{"formula": "NbVSi", "sg": "No. 62", "case": "(001) surface, thickness t = 3.9 Å", "xc": "DFT-r2SCAN", "surface energy σ [J m-2]": 2.88}
{"formula": "Sr2AuZn3", "sg": "No. 69", "xc": "DFT-r2SCAN", "a-axis length [angstrom]": 8.498, "b-axis length [angstrom]": 9.032, "cell length c [angstrom]": 15.62}
{"formula": "LaSeF", "sg": "No. 194", "xc": "DFT-HSE06", "calculated minimum direct energy gap [eV]": 2.658, "lab value": "band gap = 2.81 eV (powder, diffuse reflectance)"}
{"formula": "Cs5AgBr4", "sg": "No. 139", "case": "K_Cs defect (next to 6 Br), 10% K-doped", "xc": "r2SCAN+D4", "calculated maximum gap around the Fermi energy [eV]": 1.814, "calculated E_LUMO − E_HOMO [eV]": 1.814}
{"formula": "CuInSnSe4", "sg": "No. 74", "xc": "DFT-HSE06", "formation energy per atom [eV per atom]": -0.48}
{"formula": "PtNi3Ge2", "sg": "No. 99", "case": "Pb_Ge defect (next to 5 Ni and 4 Pt), substitution level 1/8", "xc": "r2SCAN+SOC", "N(E) within ~0.4 eV of E_F [states/eV per atom]": 0.319}
{"formula": "Rb2AgBiCl6", "sg": "No. 87", "case": "(100) surface, thickness t = 3.7 Å", "xc": "DFT (LDA)", "ionization potential [eV]": 5.63}
{"formula": "CaLa2YIn8", "sg": "R3m", "xc": "MACE-MPA-0 (machine-learned potential)", "formation energy per atom [eV per atom]": -0.41}
{"formula": "NaLiPbGeCl6", "sg": "No. 146", "xc": "DFT-r2SCAN", "single-crystal elastic constant C33 [GPa]": 13.92, "single-crystal elastic constant C44 [GPa]": 6.07, "highest phonon frequency at q = 0 for the cell used in the calculation [1/cm]": 285.2, "Poisson's ratio (Hill)": 0.303, "longitudinal wave speed c_L in a polycrystal [km/s]": 2.438, "polycrystalline transverse sound velocity [km/s]": 1.297}
{"formula": "TaPd2Cu", "sg": "No. 123", "case": "(110) surface, thickness t = 6.0 Å", "xc": "DFT (LDA)", "remark": "doubtful", "N(E) within ~0.2 eV of E_F [states/eV per atom]": 0.542}
{"formula": "Mg3BN3", "sg": "No. 176", "xc": "PBEsol+D3(BJ)", "m_h* (harmonic average over directions) [m_e]": 1.941}
{"formula": "Cu2ZrS3", "sg": "No. 12", "case": "(001) surface, thickness t = 12.8 Å", "xc": "DFT-HSE06", "surface energy σ [J m-2]": 0.35}
{"formula": "TiCu3Zn4", "sg": "No. 123", "case": "Au_Cu defect (site 2 of 3), substitution level 1/12", "xc": "DFT-r2SCAN", "energy of substitution [eV]": -0.43}
{"formula": "FrAlPo2", "sg": "No. 15", "xc": "HSE12", "calculated minimum direct energy gap [eV]": 2.428}
{"formula": "MgLaCuGa", "sg": "F-43m", "case": "Pb substituting for Mg, 1 in 8", "xc": "DFT-PBEsol", "energy of substitution [eV]": 0.15}
{"formula": "TaFe2Pt", "sg": "I-4m2", "case": "(100) surface, 5.6 Å film", "xc": "optB88-vdW", "work function [eV]": 4.38}